Simulation summary

[HSE06@PBE] scheelite hafnium germanate: calculated direct gap E_g,dir = 5.984 eV
[GGA-PBE] TaLuS₂ (P6̄m2): lowest zone-center optical phonon frequency (negative if imaginary) = -31.14 cm-1
[HSE06@PBE] wurtzite Si₀.₅Ge₀.₅, -1% uniaxial strain along [1-100]: calculated direct gap E_g,dir = 1.007 eV
[SevenNet-0 (machine-learned potential)] Ru₂Co₃Ni₃ (P4mm) (remark: without LO-TO splitting): ω_max(Γ) = 249 cm-1
[GGA-PBEsol] Na₂Mn₂AsSb (P4mm), +1.2% uniaxial strain along [110]: magnetization M = 0.00 μB/atom
[HSEsol] WMoS4, sheet, +0.75% biaxial strain in its plane: CBM depth below vacuum = 4.01 eV
[SevenNet-0 (machine-learned potential)] BiGaO₃ (P6₃/mmc): isotropic shear modulus μ (Hill approximation) = 42.21 GPa, E_VRH = 115.3 GPa, second-order elastic constant C11 = 165.9 GPa, second-order elastic constant C12 = 115.1 GPa, second-order elastic constant C13 = 134.0 GPa, second-order elastic constant C33 = 216.3 GPa
[revTPSS] K₂CdSe₂O₆ (R3̄m): volume per atom = 16.6 Å^3/atom [lab value: volume 16.14 Å³/atom (298 K, diffraction)]
[SevenNet-l3i5 (machine-learned potential)] Li₄TaBiNb₂O₁₂ (R3), +3% uniaxial strain along [0001]: volume per atom = 11.4 Å^3/atom
[r²SCAN] MnFe₂Pd₄Ni₅ (Pmm2): average DOS within approximately ±0.4 eV of the Fermi level = 0.553 states/eV per atom, spin polarization P close to the Fermi level = -49.86 %, largest on-site spin moment = 3.942 Bohr magnetons
[GGA-PBEsol] HfZr₂N₃ (Immm) (remark: without LO-TO splitting): ω_max(Γ) = 517 cm-1
[GGA-PBEsol] ordered Sn₀.₅Si₀.₅O₂ (Cmmm), +2% biaxial strain in the (001) plane: CBM effective mass = 0.26 m₀
[GGA-PBEsol] Ba₃Sn₂TiO₉ (P4/mmm), +0.8% biaxial strain in the (100) plane: volume per atom = 13.7 Å^3/atom
[HSE06@PBE] ordered Mg₀.₇₅Zn₀.₂₅O (Pm3̄m): calculated band-gap energy = 4.21 eV
[PBE+D3] monoclinic indium(II) selenide: calculated band-gap energy = 0.73 eV [lab value: InSe (ε and β): band gap 1.25 eV (298 K, direct, approximate)]
[GGA-PBEsol] NaBaBi (P6̄2m), +1.5% biaxial strain in the (0001) plane: lattice parameter a = 8.688 Å, lattice parameter c = 5.054 Å, density = 5.568 g/cc, average nearest-neighbour interatomic distance = 3.412 Å, minimum first-shell coordination distance d_min of Bi = 3.285 Å, first-shell Bi bond distance (max.) = 3.635 Å [lab value: unstrained NaBaBi (P-62m): a = 8.591, c = 5.091 Å (diffraction)]
[GGA-PBE] HfMoS₅ (Pmn2₁) (remark: doubtful: it includes the strain energy of another functional's geometry): formation energy = -0.59 eV/atom
[GGA-PBEsol] MgScGe2 (Amm2), +1.6% biaxial strain in the (001) plane, other dimensions held: average nearest-neighbour interatomic distance = 2.681 Å, minimum first-shell coordination distance d_min of Sc = 2.782 Å, first-shell Sc bond distance (max.) = 3.013 Å
[PBE+D3(BJ)] 3R-NbS2 (R3m): second-order elastic constant C13 = 10.51 GPa, second-order elastic constant C33 = 63.11 GPa, second-order elastic constant C44 = 12.63 GPa, Poisson's ratio (Voigt–Reuss–Hill average) = 0.265
[GGA-PBEsol] In₂NP (P3m1): formation energy = 0.06 eV/atom
[GGA-PBE] GaAl2P3 (Cm), +1.5% uniaxial strain along [001]: lattice parameter a = 20.12 Å, lattice constant b = 3.877 Å, lattice parameter c = 6.482 Å, density = 2.846 g/cc, average nearest-neighbour interatomic distance = 2.384 Å, minimum first-shell coordination distance d_min of Ga = 2.386 Å
[PET-OMAD-S (machine-learned potential)] K2SeBr6 (Fm-3m), -1% biaxial strain in the (001) plane: strain energy per atom = 0.430 meV atom⁻¹, average in-plane stress (tensile positive) = -0.229 GPa
[GGA-PBE] niobium(IV) carbide (P6̄m2): lowest zone-center optical phonon frequency (negative if imaginary) = 476.8 cm-1
[LDA] ZnPbO₂ (P4mm): volume per atom = 15.6 Å^3/atom
[r2SCAN+SOC] Zn₄ZrP₂As₂ (P4/mmm): average DOS within approximately ±0.2 eV of the Fermi level = 0.130 states/eV per atom
[LDA] ordered InP₀.₅As₀.₅ (P4̄m2): volume per atom = 26.1 Å^3/atom
[optB88-vdW] Mg₂LiNi₃In₂ (P4̄m2) (remark: doubtful: it includes the strain energy of another functional's geometry): formation energy = -0.24 eV/atom
[r2SCAN+rVV10] Pt5PdGe2Si (Amm2): average DOS within approximately ±0.2 eV of the Fermi level = 0.198 states/eV per atom
[GGA-PBE] Co₂NiC (I4̄2m): volume per atom = 9.0 Å^3/atom
[GGA-PBE] TiTaSi₄ (F222): volume per atom = 14.5 Å^3/atom
[GGA-PBE] Y₂Fe₁₇C (C2/m): largest on-site spin moment = 2.640 Bohr magnetons
[MACE-MPA-0 (machine-learned potential)] LiNiO2 (C2/m): volume per atom = 8.8 Å^3/atom